Calculated properties

## MoSeTe (P-3m1, #164)
r2SCAN+rVV10 results
density of electronic states g(E) within roughly 0.2 eV on either side of the Fermi level: 0.394 states/eV per atom

## ZnRu2B2 (P4/mbm, #127), lattice fixed to that of MgRu2B2
DFT (LDA) results
density of electronic states g(E) within roughly 0.2 eV on either side of the Fermi level: 0.418 states/eV per atom

## SrLaPdIn (F-43m)
HSE12s results
density of electronic states g(E) within roughly 0.2 eV on either side of the Fermi level: 0.653 states/eV per atom
average Fermi velocity: 4.290 10⁵ m/s

## Ti6Al2C (P4/mmm, #123)
DFT (LDA) results
density of electronic states g(E) within roughly 0.2 eV on either side of the Fermi level: 1.013 states/eV per atom

## BaPt4Cd (F-43m, #216)
r2SCAN+SOC results
density of electronic states g(E) within roughly 0.2 eV on either side of the Fermi level: 0.742 states/eV per atom

## AlNb2B6 (P6/mmm), on the lattice of MgNb2B6
DFT-PBEsol results
density of electronic states g(E) within roughly 0.2 eV on either side of the Fermi level: 0.253 states/eV per atom

## Mg5Y (Cmmm, #65), under +1.2% shear between [001] and [100]
DFT-HSE06 results
density of electronic states g(E) within roughly 0.2 eV on either side of the Fermi level: 0.457 states/eV per atom
ΔE vs. the undeformed cell: 0.387 meV/atom
σ_shear: 0.415 GPa

## Ti3Co2Cu (P4/mmm, #123), ε_biax = -1.5% in the (001) plane
DFT-PBEsol results
density of electronic states g(E) within roughly 0.2 eV on either side of the Fermi level: 1.198 states/eV per atom
DOS spin polarization near EF: 15.02 %
highest spin moment of any atom: 0.622 Bohr magnetons
ΔE vs. the undeformed cell: 2.495 meV/atom
average in-plane stress (tensile positive): -1.786 GPa

## HfPd2In (Fm-3m)
DFT-HSE06 results
density of electronic states g(E) within roughly 0.2 eV on either side of the Fermi level: 0.458 states/eV per atom
average Fermi velocity: 5.721 10⁵ m/s
isotropic shear modulus μ (Hill approximation): 44.24 GPa
E_VRH: 121.2 GPa
C11: 183.2 GPa
C12: 140.9 GPa

## CrGeSTe (R-3m)
optB86b-vdW results
density of electronic states g(E) within roughly 0.2 eV on either side of the Fermi level: 0.345 states/eV per atom
DOS spin polarization near EF: 96.07 %
highest spin moment of any atom: 3.714 Bohr magnetons

## hcp cobalt, under +3% shear between [1-100] and [0001]
DFT-PBEsol results
density of electronic states g(E) within roughly 0.2 eV on either side of the Fermi level: 0.851 states/eV per atom
average Fermi velocity: 3.451 10⁵ m/s
DOS spin polarization near EF: -62.07 %
highest spin moment of any atom: 1.634 Bohr magnetons
ΔE vs. the undeformed cell: 3.384 meV/atom
σ_shear: 3.398 GPa
lab value: unstrained Co (P63/mmc): ordered moment = 1.71 μB (powder, for Co)

## V2TaMoSi4 (Pmm2, #25)
TPSS results
density of electronic states g(E) within roughly 0.2 eV on either side of the Fermi level: 0.603 states/eV per atom

## Ga2Sb (P63/mmc), +2.4% uniaxial strain along [0001], other dimensions held
DFT-HSE06 results
density of electronic states g(E) within roughly 0.2 eV on either side of the Fermi level: 0.312 states/eV per atom
σ_uniaxial (tensile > 0): 2.457 GPa

## ordered IrGa0.2Al0.8 (P4/mmm, #123)
DFT-HSE06 results
density of electronic states g(E) within roughly 0.2 eV on either side of the Fermi level: 0.172 states/eV per atom

## TaFePtPd (I-4m2, #119), ε_biax = +2% in the (001) plane
HSEsol results
density of electronic states g(E) within roughly 0.2 eV on either side of the Fermi level: 0.415 states/eV per atom
DOS spin polarization near EF: -20.82 %
highest spin moment of any atom: 2.907 Bohr magnetons
ΔE vs. the undeformed cell: 10.57 meV/atom
average in-plane stress (tensile positive): 5.374 GPa

## ScSbSe (P4/nmm), +4.5% uniaxial strain along [001], other dimensions held
DFT-r2SCAN results
density of electronic states g(E) within roughly 0.2 eV on either side of the Fermi level: 0.429 states/eV per atom
ΔE vs. the undeformed cell: 14.39 meV/atom
σ_uniaxial (tensile > 0): 3.957 GPa